Relaxed structures from a DFT study of Al on Ba's site in BaTiO3 (R3m)

They can include metastable forms and reference structures, such as a clean host or a free molecule. Learned potentials proposed many of the starting structures, and made any amorphous part.

A periodic cell (AlBa11O36Ti12, charge -1), relaxed in HSE06 with forces of up to 0.10 eV/Å left:
60
Lattice="-5.6797 6.5584 -4.6628 2.8399 8.198 4.6628 5.6797 6.5584 -4.6628" pbc="T T T"
Ba -0.077 9.892 -7.002
O 2.838 9.786 -6.895
O 1.454 12.271 -6.878
O 1.415 17.203 -6.93
O -1.37 12.314 -6.842
O 0.029 14.748 -6.837
Ti 0.023 13.122 -6.014
Ti 2.638 8.297 -5.872
Al 4.802 7.07 -4.971
O 1.455 18.774 -4.652
O -2.779 6.483 -4.553
Ba -0.04 6.546 -4.634
O 3.072 6.547 -4.584
O 4.382 8.844 -4.576
O -1.362 9.016 -4.592
O 1.468 8.971 -4.616
O 0.03 11.415 -4.56
Ba 2.837 11.488 -4.638
O 1.479 13.924 -4.573
O 2.875 16.323 -4.594
O -4.248 9.116 -4.532
Ti -0.138 9.91 -3.513
Ti 5.809 9.867 -3.525
Ti 2.711 14.823 -3.534
Ti 2.723 4.882 -3.418
Ba -0.04 3.283 -2.312
O 2.865 3.375 -2.327
O 1.475 5.761 -2.306
Ba -2.867 8.208 -2.323
Ba 2.837 8.21 -2.307
O -1.364 10.601 -2.319
O -2.821 13.015 -2.272
Ba -0.045 13.142 -2.334
Ba 5.656 13.13 -2.312
O 1.5 15.54 -2.332
O -1.366 15.604 -2.304
O -1.356 5.752 -2.225
O 0.027 8.145 -2.237
O 1.452 10.662 -2.231
O 4.194 10.663 -2.211
O 2.843 13.061 -2.234
O 4.307 15.564 -2.249
Ti 2.789 11.49 -1.263
Ti -0.12 6.629 -1.18
Ti -0.097 16.352 -1.164
Ti -2.923 11.642 -1.111
Ba 2.829 4.969 0.019
O -1.365 7.337 0.037
Ba -0.014 9.836 0.006
Ba 5.641 9.855 0.014
O -0.016 4.855 0.098
O 1.459 7.405 0.135
O 4.228 7.409 0.113
O 2.813 9.811 0.138
O -1.377 12.23 0.057
O 1.392 12.297 0.1
O 4.313 12.373 0.092
Ti -0.089 13.157 1.039
Ti 2.865 8.22 1.099
O 1.516 8.963 2.587

A periodic cell (AlBa11O36Ti12, charge -1), relaxed in DD-RSH-CAM with forces of up to 0.14 eV/Å left:
60
Lattice="-5.6797 6.5584 -4.6628 2.8399 8.198 4.6628 5.6797 6.5584 -4.6628" pbc="T T T"
Ba -0.085 9.89 -7.008
O 2.826 9.784 -6.894
O 1.453 12.269 -6.884
O 1.416 17.203 -6.927
O -1.359 12.321 -6.836
O 0.037 14.747 -6.837
Ti 0.039 13.121 -6.024
Ti 2.629 8.3 -5.882
Al 4.784 7.082 -4.967
O 1.457 18.768 -4.661
Ba -0.043 6.542 -4.636
O 3.077 6.546 -4.572
O 4.388 8.843 -4.567
O -1.356 9.016 -4.593
O 1.47 8.969 -4.618
O 0.032 11.41 -4.561
Ba 2.84 11.489 -4.643
O 1.485 13.921 -4.578
O 2.873 16.312 -4.594
O -2.774 6.466 -4.548
O -4.251 9.127 -4.524
Ti -0.135 9.91 -3.523
Ti 5.818 9.864 -3.523
Ti 2.713 14.821 -3.541
Ti 2.722 4.889 -3.422
Ba -0.041 3.288 -2.316
O 2.866 3.386 -2.336
O 1.479 5.761 -2.302
Ba -2.858 8.208 -2.326
Ba 2.84 8.207 -2.303
O -1.355 10.597 -2.329
O -2.826 13.011 -2.27
Ba -0.045 13.14 -2.343
Ba 5.656 13.13 -2.314
O 1.503 15.528 -2.344
O -1.38 15.603 -2.316
O -1.343 5.758 -2.211
O 0.028 8.141 -2.231
O 1.455 10.662 -2.231
O 4.185 10.667 -2.198
O 2.839 13.051 -2.229
O 4.304 15.567 -2.249
Ti 2.791 11.481 -1.267
Ti -0.112 6.634 -1.179
Ti -0.101 16.352 -1.166
Ti -2.924 11.642 -1.118
Ba 2.834 4.976 0.02
O -1.363 7.338 0.04
Ba -0.016 9.835 -0.001
Ba 5.642 9.857 0.011
O -0.016 4.845 0.112
O 1.463 7.413 0.144
O 4.216 7.42 0.121
O 2.804 9.813 0.141
O -1.382 12.228 0.053
O 1.375 12.297 0.109
O 4.313 12.384 0.1
Ti -0.093 13.143 1.028
Ti 2.876 8.226 1.104
O 1.495 8.978 2.607
